DFT results

| compound | symmetry | system | theory | volume [Å3/atom] | observed |
|---|---|---|---|---|---|
| γ-AlTi | - | (1+1) SL | PBEsol | 16 | - |
| Ga2Al2SbAs3 | P3m1, trigonal | (2+2) SL | GFN1-xTB (tight binding) | 24 | - |
| Sc2AlGaN4 | P4/mmm | 3 + 3 superlattice | PBE | 11 | - |
| cubic ZrSrO3 | Pm-3m, cubic | - | rigid-ion Morse (force field) | 14 | ZrSrO3 (Pnma): volume 13.79 Å³/atom (diffraction) |
| Sn3HfSe4S4 | Pm, monoclinic | (4+4) SL | optB88-vdW | 26 | - |
| CoPd3Se2Te2 | P3m1, trigonal | - | r2SCAN | 19 | - |
| CuNiCo2 | P2/m, monoclinic | - | SevenNet-l3i5 (machine-learned potential) | 11 | - |
| SnCsClI2 | P4/mmm, tetragonal | - | PBE | 45 | - |
| ordered Ta0.5Nb0.5C | Pmm2, orthorhombic | - | MACE-MPA-0 (machine-learned potential) | 12 | - |
| InGa3As2P2 | Pm | - | PBEsol | 23 | - |
| Zr3CN | R-3 | - | PET-OMat-S (machine-learned potential) | 15 | - |
| Hg2PbCdSe4 | P3m1, trigonal | (1+1) SL | SevenNet-l3i5 (machine-learned potential) | 33 | - |
| TaNaO3 | Amm2, orthorhombic | - | r2SCAN | 12 | TaNaO3 (Pnma): volume 12.54 Å³/atom (diffraction) |
| rutile HfO2 | P4_2/mnm, tetragonal | - | SevenNet-0 (machine-learned potential) | 13 | HfO2 (P21/c): volume 11.53 Å³/atom (diffraction) |